Computed values

[LDA] CdZn₅Se₄Te₂ in P31m, #157, under biaxial strain of -1.6% in the (0001) plane: hole mass (harmonic mean over directions) = 0.213 m_e
[r2SCAN+SOC] KLuS2 in R-3m: calculated band gap = 2.56 eV; vs observed: optical gap = 4.03 eV (at room temperature, by photoluminescence excitation, on Eu-doped single-crystalline platelets)
[MACE-MPA-0 (machine-learned potential)] CsRb3Gd4O8 in R-3m: volume = 18.5 Å³ per atom
[rev-vdW-DF2] Pt-Hg compound PtHg₈ in I4/mmm, #139: density of states within about 0.2 eV of the Fermi level = 0.448 states/eV per atom
[LDA] C3H3BrN2S3 in P21/m: hole mass (harmonic mean over directions) = 1.737 m_e
[HSE06] Nb-Ru-Fe-In compound NbRuFeIn in F-43m, #216, (001)-plane biaxial strain: +3%, cell clamped out of plane: calculated smallest direct gap = 1.304 eV, energy relative to the unstrained cell = 39.50 meV/atom, mean in-plane stress, positive in tension = 13.10 GPa
[rigid-ion Morse (force field)] ordered Si₀.₅Ge₀.₅O₂ in I-4, #82, +5.4% shear, axes [100] and [001] (remark: doubtful): energy relative to the unstrained cell = 10.72 meV/atom, shear stress = 3.273 GPa
[MACE-MPA-0 (machine-learned potential)] Cs₂LiYI₆ (cesium lithium yttrium iodide) in Fm-3m, #225, +1% [110] uniaxial strain: energy relative to the unstrained cell = 0.186 meV/atom, uniaxial stress, positive in tension = 0.132 GPa
[PBEsol] Pd-Au-In compound PdAuIn₂ in P-3m1, #164: elastic constant C13 = 77.87 GPa, elastic constant C33 = 192.7 GPa, elastic constant C44 = 37.76 GPa, Poisson's ratio (Hill average) = 0.425
[PBEsol] FeAu₃C₆N₆ in P-31m, #162: magnetic moment = 0.02 μB per atom
[MACE-MPA-0 (machine-learned potential)] Zn₂SiTe₄ in I-42m, #121: bulk modulus = 29 GPa
[PBEsol+D3] S in C2/c, at 8 GPa: calculated band gap = 1.46 eV; vs observed: S (Fddd) at ambient pressure: band gap = 2.65 eV (298 K)
[BEEF-vdW] BaCa2Sn in Cmcm, +1.6% biaxial strain in the (001) plane: calculated band gap = 0.00 eV
[PBEsol] Pu₃Si₂ (plutonium silicide) in P4/mbm, #127: lattice constant a = 7.319 Å, density = 12.14 g/cm³, mean distance to the nearest neighbour = 2.710 Å; vs observed: a = 7.506, c = 4.064 Å (tetragonal), density = 11.33 g/cm³ (tetragonal)
[LDA] BaMgYTaO₆ in F-43m, #216: volume = 12.2 Å³ per atom
[r2SCAN] In₃GaBN₅ in R3m, #160: electron effective mass = 0.08 electron masses
[SCAN] Pd-Ag compound Pd₄Ag₅ in C2/m, #12: formation energy = -0.06 eV per atom
[PBEsol] barium zincate (BaZnO₂) in P3₁21, #152, under biaxial strain of -1.6% in the (10-10) plane: electron effective mass = 0.37 electron masses
[PET-MAD-S 1.6 (machine-learned potential)] Ag-Pb compound Ag₈Pb in I4/mmm, #139: volume = 18.6 Å³ per atom
[AM05] B1 cadmium telluride, under biaxial strain of -0.75% in the (110) plane: volume = 27.1 Å³ per atom; vs observed: unstrained CdTe (F-43m): volume = 34.01 Å³/atom (diffraction)
[r2SCAN] plutonium (Pu) in Fddd, #70, (010)-plane biaxial strain: +3.6%, cell clamped out of plane (remark: doubtful): lowest optical phonon at the zone centre (negative if imaginary) = 97.03 cm⁻¹
[HSE06+D3(BJ)] C₈H₂₆Al₂N₄ in P-1, #2, P = 6 GPa: calculated smallest direct gap = 5.325 eV, hole mass (harmonic mean over directions) = 2.771 m_e
[r2SCAN] hexaindium heptasulfide (In₆S₇) in P2₁/m, #11, uniaxially strained by +1.6% along [010], zero transverse strain: mean distance to the nearest neighbour = 2.607 Å, shortest distance from In to its first shell of neighbours = 2.525 Å, longest distance from In to its first shell of neighbours = 3.120 Å
[BEEF-vdW] Co-Cu-Ni compound Co₂Cu₂Ni₃ in Cm, #8: density of states within about 0.2 eV of the Fermi level = 1.138 states/eV per atom, spin polarisation near the Fermi level = -71.84 %, largest spin moment on one atom = 1.698 μB